Calculated properties

PdCo4 (No. 166) | r2SCAN | V/N 12 Å3/atom
Ir4Ni2Pd3 (Immm) | r2SCAN | V/N 14 Å3/atom
Al2TeSeS3 (Cm) | r²SCAN+D3(BJ) | V/N 24 Å3/atom
ZnMgSrBaN (No. 47) | BEEF-vdW | V/N 27 Å3/atom
RuSnSe (P21/c) | PET-OMAD-S (machine-learned potential) | V/N 20 Å3/atom
SiGeBi2Te6 (No. 157) | HSE06+D3(BJ) | V/N 31 Å3/atom
H6SeSBr2 (R3m) | rev-vdW-DF2 (remark: doubtful: it relaxed to a cell whose proportions differ from the given one's by over 8%) | V/N 16 Å3/atom
ZnCd3S3Te (No. 156) | HSE06 | V/N 26 Å3/atom
RaFAt (P4/nmm) | PET-MAD-S 1.6 (machine-learned potential) | V/N 35 Å3/atom
HgPd (No. 198) | r2SCAN | V/N 18 Å3/atom [expt.: HgPd (P4/mmm): volume 16.91 Å³/atom (diffraction)]
CuAl2-type Ta2Ni (I4/mcm) | HSE06 | V/N 15 Å3/atom [expt.: volume 15.69 Å³/atom (diffraction)]
CoIr2 (No. 12) | r2SCAN | V/N 13 Å3/atom
Cu2TlCsCl4 (No. 23) | PET-OMAD-S+D3(BJ) (machine-learned potential) (remark: doubtful: it relaxed to a cell whose proportions differ from the given one's by over 8%) | V/N 27 Å3/atom
AuAg7 (No. 2) | PET-OMat-S (machine-learned potential) | V/N 18 Å3/atom
Li4OBrCl (No. 63) | MACE-MPA-0 (machine-learned potential) | V/N 15 Å3/atom
BaCuGa2 (Cmcm) | PBEsol | V/N 22 Å3/atom
InNi2Cu (No. 63) | PBEsol | V/N 13 Å3/atom
SnPt2La2 (No. 10) | PBEsol | V/N 24 Å3/atom
CdSnBi2 (I-42d) | r2SCAN | V/N 38 Å3/atom
CdRb2FCl3 (No. 71) | HSE06 | V/N 28 Å3/atom
Pt7MnGe2 (No. 139) | MACE-MPA-0 (machine-learned potential) | V/N 16 Å3/atom
In2TeSe (P63mc) | HSE06+D3 | V/N 33 Å3/atom
NiCo4Ti (No. 216) | PET-OMat-S (machine-learned potential) | V/N 12 Å3/atom
InAl4As3Sb2 (C2) | HSE06 | V/N 26 Å3/atom